MACE-MPA-0 (machine-learned potential) gives Zr2SC MAX phase (space group P6_3/mmc) a volume of 16 Å³/atom. As measured, it has a volume of 15.12 Å³/atom (diffraction). PBEsol predicts that rock salt SnS (space group Fm-3m) has a volume of 24 Å³/atom. In experiments on it, the volume is 24.39 Å³/atom (diffraction). optB88-vdW gives tetragonal Al2PSb (space group P4/mmm) (P = 3 GPa) a volume of 20 Å³/atom. SCAN gives CsCl-type NiAl (P = 4 GPa) a volume of 11 Å³/atom. Experimentally, NiAl (Pm-3m) at ambient pressure has a volume of 11.96 Å³/atom (diffraction).